Computed values

Ni2SiO4 (nickel orthosilicate) (space group Fd-3m) / optB86b-vdW / cell length a: 8.071 Å; vs observed: a = 8.045 Å (293 K, diffraction)
SmPd2Al3 (space group P6/mmm) / LAK / cell length a: 5.451 Å / unit cell dimension c: 4.282 Å; vs observed: a = 5.413, c = 4.2 Å (diffraction)
perovskite KMgF3 (space group Pm-3m) / AM05 / isotropic shear modulus: 44.2 GPa / effective isotropic Young modulus Y: 109 GPa / Poisson's ratio of a randomly oriented polycrystal: 0.230 / elastic stiffness coefficient c11: 126 GPa / elastic stiffness coefficient c12: 37.7 GPa / elastic stiffness coefficient c13: 37.7 GPa; vs observed: shear modulus 48.75 GPa (perovskite, single crystal, 293 K, Hill average of single-crystal constants, ultrasonic pulse), Poisson's ratio 0.234 (perovskite, single crystal, 298 K, Hill average of single-crystal constants, ultrasonic pulse), C11 138 GPa, C12 43.6 GPa
A15 V3Ge (space group Pm-3n) / revPBE / cell length a: 4.789 Å; vs observed: a = 4.775 Å (diffraction)
MgCu2-type YFe2 / MS2 / magnetic moment per atom: 1.2 μB/atom; vs observed: saturation moment per atom 0.9333 μB
alpha-manganese sulfide / BLYP / volume: 18 Å3/atom; vs observed: volume 17.82 Å³/atom (diffraction)
BiSbTeSe2 (space group R3m) / revPBE+D3 (remark: of the electrons alone, at long wavelengths) / refractive index (RI): 5.82 / birefringence Δn: 0.783
orthoferrite YFeO3 / rev-vdW-DF2 (remark: in its own antiferromagnetic order) / magnetic moment per atom: 0.0 μB/atom
rock-salt MgS (space group Fm-3m) / r²SCANh / high-frequency dielectric constant ε∞: 4.78; vs observed: electronic permittivity 5.1 (rock salt)
TlBiTe2 (thallium bismuth telluride) (space group R-3m) / vdW-DF-cx / enthalpy of formation: -0.3 eV atom⁻¹
witherite (barium carbonate) (space group Pnma) / r²SCAN0 / cell length a: 6.398 Å / lattice parameter b: 5.306 Å / unit cell dimension c: 8.905 Å; vs observed: a = 6.434, b = 5.315, c = 8.904 Å (diffraction, on the paper's own axes)
TiB (titanium monoboride) (space group Pnma) / MS2 / magnetic moment per atom: 0.0 μB/atom
Ba5In4Te4S7 (space group Imm2) / vdW-DF2 / cell length a: 4.512 Å / lattice parameter b: 40.631 Å / unit cell dimension c: 7.640 Å; vs observed: a = 4.376, b = 39.11, c = 7.345 Å (293 K, diffraction, on the paper's own axes)
B33 ZrNi / B3LYP / enthalpy of formation: -0.5 eV atom⁻¹; vs observed: formation enthalpy -101 kJ/mol, or -0.523 eV per atom (give or take 0.016, by direct synthesis calorimetry)
alpha-SnS (space group Pnma), on the r2SCAN+rVV10 structure / r²SCAN+rVV10 with independent particles and G0W0's gap (remark: at long wavelengths) / refractive index (RI): 3.41 / birefringence Δn: 0.189; vs observed: SnS (Pnma): refractive index 3.6 (single crystal, doped, infrared reflectivity)
CuSiO3·H2O dioptase / B3LYP / theoretical Eg^dir: 4.11 eV; vs observed: band gap 3.8 eV (rhombohedral dioptase, hexahydrate, powder, 300 K, UV-VIS reflectance)
MoSi2-type Hf2Cu / RPBE / volume: 19 Å3/atom; vs observed: volume 18.64 Å³/atom (diffraction)
V5Si3 (pentavanadium trisilicide) (space group I4/mcm) / r²SCAN+D4 / spin moment of vanadium: 0.00 Bohr magnetons
Rb2CuCl4 (rubidium tetrachlorocuprate) (space group Cmce) / HSEsol / spin moment of copper: 0.64 Bohr magnetons
Ti2CS (space group P63/mmc) / revTPSS / vL: 8.97 km/s / transverse sound velocity: 5.51 km/s / Debye temp.: 781 K; vs observed: longitudinal speed of sound 8180 m/s (polycrystal), transverse speed of sound 5200 m/s (polycrystal), Debye temperature 611 K (211 MAX phase, calorimetric)
L12 ZrRh3 / revPBE / incompressibility: 202 GPa
willemite (zinc silicate) / RPBE / enthalpy of formation: -1.9 eV atom⁻¹; vs observed: formation enthalpy -1636.8 kJ/mol (phenakite type)
YAuGe (space group P63mc) / r²SCAN+D4 / enthalpy of formation: -0.9 eV atom⁻¹
orthorhombic perovskite samarium orthoferrite / r²SCAN+D4 (remark: 4f levels left out) / theoretical Eg^dir: 1.65 eV; vs observed: optical gap 2.06 eV
K2AgVS4 (space group Fddd) / rev-vdW-DF2 / theoretical Eg^dir: 1.37 eV
eta-TiNi3 / vdW-DF3-opt2 / enthalpy of formation: -0.5 eV atom⁻¹; vs observed: formation enthalpy -168.8 kJ/mol, or -0.4374 eV/atom (298 K, direct synthesis calorimetry)
rutile-type manganese(II) fluoride / HSE06+D3 (remark: D3 may have made this false; the highest polar mode's) / transverse optical phonon frequency at the Γ point: 366 1/cm
LiYbW2O8 (space group P2/c) / HSEsol / theoretical energy band gap: 4.6 eV
Ag6Mo10O33 (space group P-1) / RPBE (remark: it relaxed far from the starting structure) / theoretical Eg^dir: 2.33 eV
fluorite calcium fluoride / r²SCAN0 / volume: 13 Å3/atom; vs observed: volume 13.59 Å³/atom (diffraction)
rhombohedral bismuth selenide / rVV10 / isotropic shear modulus: 21.3 GPa / effective isotropic Young modulus Y: 53.7 GPa / Poisson's ratio of a randomly oriented polycrystal: 0.263 / elastic stiffness coefficient c11: 80.8 GPa / elastic stiffness coefficient c12: 24.0 GPa / elastic stiffness coefficient c13: 24.6 GPa; vs observed: Bi2Se3 (R-3m): Young's modulus 58.6 GPa (thin film on sapphire, approximate value)
EuMg2Sb2 (space group P-3m1) / B3LYP / spin moment of europium: 6.97 Bohr magnetons